{"formula": "MgHgO10", "sg": "C2/m", "xc": "PBE+D3(BJ)", "mean atomic volume [Å³/atom]": 13.2}
{"formula": "ErSi2", "sg": "P6/mmm", "xc": "DFT-PBEsol", "mean atomic volume [Å³/atom]": 17.8}
{"formula": "1T-TiTe2", "sg": "P-3m1", "xc": "r2SCAN+rVV10", "mean atomic volume [Å³/atom]": 27.4, "experiment": "volume = 26.76 Å³/atom (diffraction)"}
{"formula": "NbMoS4", "sg": "P-3m1", "case": "biaxial ε∥ = +0.8%, (0001) plane", "xc": "PBE+D3(BJ)", "mean atomic volume [Å³/atom]": 18.2}
{"formula": "Ba2PbSnO6", "sg": "I4/m", "case": "at 6 GPa", "xc": "PET-OMAD-S (machine-learned potential)", "mean atomic volume [Å³/atom]": 14.3}
{"formula": "demicheleite-(Br) (BiSBr)", "sg": "Pnma", "case": "+1.2% strain applied along the [001] axis", "xc": "PBE+D3(BJ)", "mean atomic volume [Å³/atom]": 26.9, "experiment": "unstrained BiSBr (Pnma): volume = 26.00 Å³/atom (diffraction)"}
{"formula": "WMo3S8", "sg": "Cm", "case": "-2% uniaxial strain along [010]", "xc": "PET-OMAD-S+D3(BJ) (machine-learned potential)", "mean atomic volume [Å³/atom]": 16.1}
{"formula": "wurtzite CdSe", "sg": "P63mc", "case": "started as wurtzite", "xc": "Stillinger-Weber (force field)", "mean atomic volume [Å³/atom]": 27.7, "experiment": "volume = 28.05 Å³/atom (diffraction)"}
{"formula": "ZrTi6PtSi8", "sg": "Pm", "xc": "DFT-r2SCAN", "mean atomic volume [Å³/atom]": 15.2}
{"formula": "CuPt-ordered InGaSb2", "sg": "R3m", "case": "at p = 4 GPa", "xc": "DFT-PBEsol", "mean atomic volume [Å³/atom]": 29.4}
{"formula": "Nb4AlN5", "sg": "R-3m", "xc": "DFT (LDA)", "mean atomic volume [Å³/atom]": 10.0}
{"formula": "ThCr2Si2-type BaFe2As2", "case": "biaxial ε∥ = +1%, (001) plane", "xc": "DFT-PBEsol", "mean atomic volume [Å³/atom]": 19.0, "experiment": "unstrained BaFe2As2 (I4/mmm): volume = 20.43 Å³/atom (293 K, diffraction)"}
{"formula": "AgPt2AsO4", "sg": "Immm", "xc": "DFT-PBE", "mean atomic volume [Å³/atom]": 13.3}
{"formula": "ZnCdTe2", "sg": "P-4m2", "case": "at p = 1.5 GPa", "xc": "bond-order (force field)", "mean atomic volume [Å³/atom]": 29.7}
{"formula": "ScInSi2O7", "sg": "C2/m", "xc": "DFT-PBEsol", "mean atomic volume [Å³/atom]": 11.8}
{"formula": "tetragonal PbTiO3", "xc": "DFT-PBEsol", "mean atomic volume [Å³/atom]": 12.6, "experiment": "volume = 12.66 Å³/atom (90 K, diffraction)"}
{"formula": "ScNbZr2F6", "sg": "Amm2", "case": "at p = 3 GPa", "xc": "rVV10", "mean atomic volume [Å³/atom]": 13.9}
{"formula": "SnSiO4", "sg": "C2", "case": "+3% biaxial strain in the (100) plane", "xc": "SevenNet-l3i5 (machine-learned potential)", "mean atomic volume [Å³/atom]": 20.4}
{"formula": "Sn2GeSiO8", "sg": "Cmmm", "case": "biaxial ε∥ = +4.5%, (001) plane", "xc": "MACE-MPA-0 (machine-learned potential)", "mean atomic volume [Å³/atom]": 11.3}
{"formula": "HfSiTe", "sg": "P4/nmm", "xc": "rev-vdW-DF2", "mean atomic volume [Å³/atom]": 22.5, "experiment": "volume = 21.84 Å³/atom (diffraction)"}
{"formula": "Cu2S", "sg": "F-43m", "xc": "DFT-PBEsol", "mean atomic volume [Å³/atom]": 14.0, "experiment": "Cu2S (P43212): volume = 15.02 Å³/atom (diffraction)"}
{"formula": "MgCu4Sn", "sg": "F-43m", "xc": "DFT-r2SCAN", "mean atomic volume [Å³/atom]": 14.2}
{"formula": "B2 TiNi", "xc": "PET-OMat-S (machine-learned potential)", "mean atomic volume [Å³/atom]": 13.6, "experiment": "TiNi (P21/m): volume = 13.73 Å³/atom (diffraction)"}
{"formula": "Zr2TiN3", "sg": "P21/m", "xc": "PET-MAD-S 1.6 (machine-learned potential)", "mean atomic volume [Å³/atom]": 11.3}
{"formula": "orthorhombic BaTiO3", "case": "biaxial ε∥ = -0.75%, (010) plane", "xc": "rigid-ion Morse (force field)", "remark": "doubtful", "mean atomic volume [Å³/atom]": 12.7, "experiment": "unstrained BaTiO3 (Amm2): volume = 12.85 Å³/atom (diffraction)"}
{"formula": "hcp Cu", "sg": "P63/mmc", "case": "biaxial ε∥ = -2.4%, (11-20) plane", "xc": "GFN1-xTB (tight binding)", "mean atomic volume [Å³/atom]": 13.8, "experiment": "unstrained Cu (Fm-3m): volume = 11.83 Å³/atom (diffraction)"}
{"formula": "SnSi3C2Ge2", "sg": "Cm", "case": "-2% strain applied along the [001] axis", "xc": "DFT-PBEsol", "mean atomic volume [Å³/atom]": 16.4}
{"formula": "Li6SbBi", "sg": "R-3m", "case": "-0.5% biaxial strain in the (0001) plane", "xc": "PET-OMAD-S+D3(BJ) (machine-learned potential)", "mean atomic volume [Å³/atom]": 16.1}
{"formula": "thiospinel NiCo2S4", "xc": "PET-OMat-S (machine-learned potential)", "mean atomic volume [Å³/atom]": 14.5}
{"formula": "Nb3TaO8", "sg": "C222", "case": "at p = 8 GPa", "xc": "DFT-r2SCAN", "mean atomic volume [Å³/atom]": 11.4}
{"formula": "Sr2Hg4TlIn", "sg": "R-3m", "case": "-2.4% strain applied along the [0001] axis", "xc": "MACE-MPA-0 (machine-learned potential)", "mean atomic volume [Å³/atom]": 28.2}
{"formula": "SnGe3Te4", "sg": "Cm", "case": "biaxial ε∥ = +2.4%, (001) plane", "xc": "SCAN", "mean atomic volume [Å³/atom]": 28.9}